| Compound | Symmetry | Case | Method | Result | lab value |
|---|---|---|---|---|---|
| CoGeHf | Pnma | - | PBE | lattice constant a 6.486 Å; unit-cell parameter b 3.917 Å; lattice constant c 7.200 Å | - |
| ZrMoP2 | Imm2 | +0.5% uniaxial strain along [001] | PBEsol | lattice constant a 3.243 Å; unit-cell parameter b 3.399 Å; lattice constant c 11.60 Å; density 6.468 g/cc; ⟨d_NN⟩ 2.493 Å; d_min(P–first shell) 2.433 Å | - |
| tetragonal perovskite barium titanium oxide | - | uniaxial [001] strain of -1.5% | PBE | lattice constant a 4.009 Å; lattice constant c 4.164 Å; density 5.785 g/cc; ⟨d_NN⟩ 2.098 Å; d_min(O–first shell) 1.823 Å; maximum distance from O to its first-shell neighbors 2.013 Å | unstrained BaTiO3 (P4mm): density 5.9 g/cm³ (single crystal, given as specific gravity); unstrained BaTiO3 (tetragonal perovskite, P4mm): a = 3.996, c = 4.03 Å (polycrystal, XRD) |
| CsCl-type iron rhodium | - | - | PBEsol | lattice constant a 2.975 Å; density 10.01 g/cc; ⟨d_NN⟩ 2.576 Å | a = 2.986 Å (295 K) |
| BiO6Sr2Ta | P4/mmm | - | r2SCAN | lattice constant a 4.237 Å; lattice constant c 8.484 Å; density 7.208 g/cc; ⟨d_NN⟩ 2.227 Å | - |
| N2TiZr | R-3m | (0001) biaxial strain, ε = +0.8% | PBEsol | lattice constant a 3.131 Å; lattice constant c 15.05 Å; density 6.513 g/cc; ⟨d_NN⟩ 2.178 Å; d_min(Zr–first shell) 2.249 Å; maximum distance from Zr to its first-shell neighbors 2.249 Å | - |
| Pb | Fm-3m | at 1 GPa | PBEsol | lattice constant a 4.902 Å; density 11.68 g/cc; ⟨d_NN⟩ 3.466 Å; d_min(Pb–first shell) 3.466 Å; maximum distance from Pb to its first-shell neighbors 3.466 Å; dilatation ΔV/V -1.981 % | Pb (Fm-3m) at ambient pressure: density 11.34 g/cm³ (cast); Pb (cF4, Fm-3m) at ambient pressure: a = 4.95 Å (298 K) |
| LuOs2Si2 | I4/mmm | - | r2SCAN | lattice constant a 4.153 Å; lattice constant c 9.470 Å; density 12.43 g/cc; ⟨d_NN⟩ 2.532 Å; d_min(Si–first shell) 2.378 Å; maximum distance from Si to its first-shell neighbors 2.418 Å | a = 4.12, c = 9.573 Å |
| cubic caesium silver antimony chloride | - | - | PBEsol | lattice constant a 10.57 Å; density 3.982 g/cc; ⟨d_NN⟩ 2.861 Å | a = 10.713 Å (powder X-ray diffraction) |
| S7SeSn2Ti2 | P3m1 | uniaxial [1-100] strain of +1.2% | PBE+D3(BJ) | lattice constant a 3.571 Å; lattice constant c 23.09 Å; density 4.174 g/cc; ⟨d_NN⟩ 2.506 Å; d_min(Ti–first shell) 2.420 Å; maximum distance from Ti to its first-shell neighbors 2.610 Å | - |
| La2MoN6W | Pmm2 | - | PBE | lattice constant a 3.893 Å; unit-cell parameter b 7.789 Å; lattice constant c 4.586 Å; density 7.662 g/cc; ⟨d_NN⟩ 2.019 Å; d_min(N–first shell) 1.772 Å | - |
| BaCuH3 | Pm-3m | - | PBEsol | lattice constant a 3.869 Å; density 5.844 g/cc; ⟨d_NN⟩ 2.095 Å | - |
| Li3AsO4 | Pmn21 | -1.2% uniaxial strain along [001] | PBEsol | lattice constant a 6.301 Å; unit-cell parameter b 5.412 Å; lattice constant c 4.910 Å; density 3.168 g/cc; ⟨d_NN⟩ 1.805 Å; d_min(As–first shell) 1.722 Å | Li3AsO4 (Pmn21): a = 6.276 Å (powder X-ray diffraction, on the paper's own axes); unstrained Li3AsO4 (orthorhombic, Pmn21): density 3.07 g/cm³ (288 K) |
| Ba2CoIn2O6 | Cm | - | PBE+U | lattice constant a 5.522 Å; unit-cell parameter b 23.56 Å; lattice constant c 3.865 Å; conventional unit cell angle β 133.8 deg | - |
| Co3Ge2SiTi3 | P-62m | (0001) biaxial strain, ε = -3% | PBEsol | lattice constant a 5.896 Å; lattice constant c 3.769 Å; density 7.227 g/cc; ⟨d_NN⟩ 2.398 Å; d_min(Ti–first shell) 2.567 Å; maximum distance from Ti to its first-shell neighbors 3.018 Å | - |
| CoO4Te | P2_1/c | - | PBE+U | lattice constant a 5.645 Å; unit-cell parameter b 4.737 Å; lattice constant c 5.647 Å; conventional unit cell angle β 112.9 deg | a = 5.564, c = 5.542 Å (dirutile-type monoclinic, single crystal, 298 K, P21/c setting, single-crystal X-ray diffraction, on the paper's own axes) |